Simulation summary

DFT (PBE) run on potassium iodide in Fm-3m finished: formation energy = -1.50 eV/atom [experiment: formation enthalpy -327.7 kJ/mol (298 K, thermochemical tables)]